Simulation summary

At the HSE06 level, a sheet of Ga6Te4SeS shows an ionisation energy of 5.65 eV.
At the SCAN level, the ordered Sc₀.₅Al₀.₅N (112̄0) surface [R3̄m] (thickness t = 7.6 Å) shows an electron affinity χ of 2.79 eV.
At the LDA level, Te incorporated on the Se sublattice in I₂SSb₂Se [Pmc2₁] (1 in every 4 substituted) shows a theoretical max. energy gap near E_F of 0.985 eV and a theoretical energy gap between occupied and unoccupied states of 0.985 eV.
At the LDA level, a neutral Li interstitial in AsGa₃PSb [P3m1] (calculated in a cell of 24 atoms) shows a largest host-atom relaxation distance of 0.090 Å.
According to PBEsol, the Ni₂Pd (112̄0) surface [P3̄m1] (thickness t = 6.5 Å) has a mean nearest-neighbor separation of 2.406 Å, a film thickness measured between the outermost atomic centers of 5.413 Å and a minimum interatomic distance of 2.336 Å.
According to SevenNet-0 (machine-learned potential), a neutral missing Rb atom in As₅O₉Rb₃ [P31m] (34-atom supercell, elemental reference states) has an E_f of 2.99 eV.
At the PBE+D3(BJ) level, an atomically thin sheet of 3R-MoSe₂ (3L) (remark: doubtful) shows an ionisation energy of 5.00 eV.
According to PBE, AlGa₅N₆ [Cm] has a unit cell dimension a of 11.80 Å, a length of lattice vector b of 3.203 Å and a cell parameter along the c axis of 7.610 Å.
According to PBE, a neutral Al-on-Ru antisite in B2 AlRu (calculated in a cell of 32 atoms) has a DOS within ~0.4 eV of E_F of 0.633 states/eV per atom.
At the PBE level, a neutral In-on-Cu antisite in ordered CuIn₀.₅Al₁.₅ [Fmm2] (calculated in a cell of 36 atoms) shows a DOS within ~0.4 eV of E_F of 0.327 states/eV per atom.
According to PET-OMAD-S (machine-learned potential), S incorporated on the N sublattice (next to 1 In and 5 Sc) in InN₆Sc₅ [C2/m] (1 in every 12 substituted) has a substitution energy of 1.18 eV.
At the PET-OMat-S (machine-learned potential) level, Fe₄Mn₃ [R3̄m] shows a ΔH_f of 0.07 eV per atom.
At the MACE-MPA-0 (machine-learned potential) level, Mn incorporated on the Ti sublattice in C₂TaTi [R3̄m] (1 in every 7 substituted) shows a substitution energy of 3.05 eV.
At the r2SCAN level, a sheet of GeBiSbSe4 (remark: doubtful) shows an electron affinity χ of 4.71 eV.
At the PET-MAD-S 1.6 (machine-learned potential) level, HfSi2 [Fddd] shows a cell volume per atom of 16.0 Å³ per atom. As measured, HfSi2 (Cmcm) has a volume of 16.23 Å³/atom (diffraction).
According to r2SCAN, a neutral H interstitial in TiSiC2 [P63mc] (32-atom cell) (remark: doubtful) has a net magnetic moment of the simulation cell (spin only) of 0.200 Bohr magnetons and a maximum local spin moment of 0.098 Bohr magnetons.
According to LDA, N incorporated on the O sublattice in CaCl2-type O₂Ti [Pnnm] (-1.5% biaxial strain in the (100) plane, 1/32 doping) has a net magnetic moment of the simulation cell (spin only) of 1 Bohr magnetons and a maximum local spin moment of 0.765 Bohr magnetons.
At the LDA level, B2 W₀.₅Mo₀.₅ [Pm3̄m] shows a DOS within ~0.2 eV of E_F of 0.503 states/eV per atom and an avg. Fermi velocity v_F of 6.347 10⁵ m/s.
According to MACE-MPA-0 (machine-learned potential), a neutral Al-on-Ga antisite in Al₃BGa₂N₆ [P31m] (36-atom supercell, elemental reference states) has an E_f of -1.75 eV.
According to PBEsol, the (010) surface of YTaO4 [P21/c] (4.9 Å film) has a theoretical E_g (direct) of 4.333 eV. Measurements on bulk YTaO4 (C2/c) find a band gap of 5.0 eV (transmittance).
At the PBE level, the NbSi₆Ta₂ (001) surface [C222] (thickness t = 6.6 Å) shows an E_vac − E_F of 4.19 eV.
According to HSE06@PBE, the AsBeLi (100) surface [P4/nmm] (thickness t = 9.4 Å) has a theoretical E_g (direct) of 2.043 eV.
According to PET-OMat-S (machine-learned potential), the AgInTe₂ (100) surface [P4̄2₁m] (thickness t = 3.7 Å) has a surface energy of 0.17 J/m².
At the PBE level, the alpha-Al₂O₃ (0001) surface [R3̄c] (thickness t = 6.5 Å) shows an ionisation energy of 7.07 eV.
According to HSE06, the FLi₂O₂V (110) surface [C2/m] (thickness t = 7.9 Å) has a theoretical electronic band gap of 1.84 eV.
According to SevenNet-0 (machine-learned potential), LiMgSn [F4̄3m] has a cell volume per atom of 22.2 Å³ per atom.
According to SevenNet-0 (machine-learned potential), BiFe₄Sb₃V₄ [P4̄3m] has a G_Hill of 11.45 GPa, a Hill-averaged Young's modulus of 33.23 GPa, a maximum zone-centre vibrational frequency of the computational cell of 241.8 cm^-1, a mixing energy relative to VFeSb and VFeBi in the F4̄3m structure of 2.169 meV/atom, a Poisson's ratio ν_H in the Hill approximation of 0.451 and a polycrystalline longitudinal sound velocity of 3.944 km s⁻¹.
At the PBE+D3(BJ) level, an atomically thin sheet of 4H-S₂Sn (2L) shows a theoretical electronic band gap of 1.43 eV. Experiment gives bulk S2Sn (4-layer polytype, P63mc) a band gap of 2.22 eV (optical absorption).
According to HSE06@PBE, the AsGa₃P₂ (112̄0) surface [P3m1] (thickness t = 7.7 Å) has a theoretical electronic band gap of 1.71 eV.
At the PW91 level, a neutral missing Ta atom (site 1 of 2) in HfMgO₈Ta₂ [C2] (calculated in a cell of 24 atoms) shows a net magnetic moment of the simulation cell (spin only) of 5 Bohr magnetons and a maximum local spin moment of 1.111 Bohr magnetons.
At the PBE level, the NiPd (100) surface [C2/m] (thickness t = 13.0 Å) shows a surface energy of 1.53 J/m².
At the r2SCAN level, ZrN [P63/mmc] shows a DOS within ~0.4 eV of E_F of 0.249 states/eV per atom.